Task: estimate the PBEsol result for CsSnBr2I (Amm2, #38).
Answer: longest Cs–X distance (X = first-shell neighbor) 4.231 Å

Q: What does SevenNet-l3i5 (machine-learned potential) give for Bi (Fm-3m)?
A: The mean atomic volume is 31.6 Å³ per atom.
Measurements on Bi (R-3m) find a volume of 35.39 Å³/atom (diffraction).

Q: What does PBE give for SrTaNb2C6 (Cm, #8) (-3.6% biaxial strain in the (010) plane)?
A: The unit-cell edge length a is 6.666 Å, the b is 11.97 Å, the c is 3.236 Å, the mass per unit volume is 7.131 g cm⁻³, the ⟨dNN⟩ is 1.719 Å and the shortest bond length from Sr to its first coordination sphere is 2.647 Å.

Task: estimate the B3LYP result for GaB7N8 (Imm2, #44).
Answer: calculated energy gap 2.87 eV

Q: What does GFN1-xTB (tight binding) give for ordered In0.25Ga0.75P (P3m1, #156)?
A: The mean atomic volume is 23.2 Å³ per atom.

Task: estimate the r²SCAN result for CoNi3Si8 (Pmmm, #47) (at 15 GPa) (remark: doubtful).
Answer: density of electronic states g(E) within roughly 0.4 eV on either side of the Fermi level 0.115 states/eV per atom

Task: estimate the HSE06@PBE result for Ga3NO3 (R-3m, #166) (+1% uniaxial strain along [11-20]).
Answer: calculated direct gap Eg,dir 2.986 eV

Q: What does r²SCAN give for A15 Mo3Ge (Pm-3n, #223)?
A: The Poisson's ratio (Voigt–Reuss–Hill average) is 0.282, the polycrystalline P-wave velocity is 6.524 km/s, the vt (polycrystal) is 3.595 km/s and the θD^el is 483.7 K.
When Mo3Ge (Pm-3n) is measured, the Debye temperature is 510 K (polycrystal, calorimetric, low-temperature specific heat).

Task: estimate the MACE-MPA-0 (machine-learned potential) result for CuFeC2O6 (R-3, #148).
Answer: mean atomic volume 10.0 Å³ per atom

Task: estimate the PBEsol result for SrNbSbS6 (P312, #149) (+3% uniaxial strain along [0001]).
Answer: strain-induced change in total energy 1.742 meV per atom and applied uniaxial stress (σ > 0 for tension) 0.797 GPa

Q: What does LDA give for a 2D form of GaS (+1.5% biaxial strain in its plane)?
A: The CBM effective mass is 0.19 m0.

Task: estimate the PBE result for TaNbO5 (C2/m) (C2/m order with 0% unlike pairs).
Answer: E_form -2.71 eV per atom

Q: What does PET-MAD-S 1.6 (machine-learned potential) give for AuCu3-type ThSn3 (Pm-3m, #221) (-2% biaxial strain in the (001) plane)?
A: The softest optical mode frequency at q = 0 (negative if unstable) is 57.43 cm⁻¹.

Q: What does PBEsol give for B4SbP3 (P-43m, #215)?
A: The mass per unit volume is 4.136 g cm⁻³, the ⟨dNN⟩ is 2.015 Å, the unit-cell edge length a is 4.696 Å and the average B-site bond length (4 nearest neighbors) is 2.036 Å.

Task: estimate the LDA result for CsPt2Se3 (R-3m, #166) (+2% biaxial strain in the (10-10) plane).
Answer: c 20.90 Å, mass per unit volume 7.591 g cm⁻³, ⟨dNN⟩ 2.620 Å, shortest bond length from Se to its first coordination sphere 2.433 Å, longest Se–X distance (X = first-shell neighbor) 2.517 Å and out-of-plane strain ε⊥ for the (10-10) orientation -1.206 %

Q: What does PBEsol give for TiO2 (P3221, #154) (+0.8% uniaxial strain along [1-100])?
A: The strain-induced change in total energy is 0.149 meV per atom and the applied uniaxial stress (σ > 0 for tension) is 0.393 GPa.

Task: estimate the Tersoff (force field) result for wurtzite GaAs (+1.2% biaxial strain in the (0001) plane).
Answer: mean atomic volume 22.9 Å³ per atom
Experiment gives unstrained GaAs (F-43m) a volume of 22.59 Å³/atom (diffraction).

Task: estimate the r²SCAN result for LaTaN2O (Fmmm, #69) (+2% uniaxial strain along [010], other dimensions held).
Answer: calculated energy gap 1.00 eV
When unstrained LaTaN2O (perovskite) is measured, the optical gap is 2.0 eV (powder, from absorption onset wavelength, diffuse reflectance).

Task: estimate the r²SCAN result for MnP-type PtGe (+0.8% biaxial strain in the (001) plane).
Answer: density of electronic states g(E) within roughly 0.2 eV on either side of the Fermi level 0.230 states/eV per atom, strain-induced change in total energy 1.360 meV per atom and ⟨σ∥⟩ (tension positive) 1.815 GPa

Task: estimate the PBE result for GaBP2 (R3m, #160).
Answer: mean atomic volume 16.1 Å³ per atom

Task: estimate the PBE result for SrMnSi2 (I4/mmm, #139) (at 4 GPa).
Answer: net magnetization 0.50 Bohr magnetons per atom

Task: estimate the vdW-DF result for FeSi (P63/mmc, #194) (started as wurtzite).
Answer: density of electronic states g(E) within roughly 0.2 eV on either side of the Fermi level 0.982 states/eV per atom, mean Fermi speed 2.880 10⁵ m/s, spin polarization ratio near the Fermi energy -53.73 % and maximum atom-resolved spin moment 1.786 μ_B

Task: estimate the HSE06@PBE result for a 2D form of Bi2InSbSe6.
Answer: calculated direct gap Eg,dir 1.595 eV

Task: estimate the PBE result for Ni8As6BiSb (Fmm2, #42).
Answer: longest Sb–X distance (X = first-shell neighbor) 2.563 Å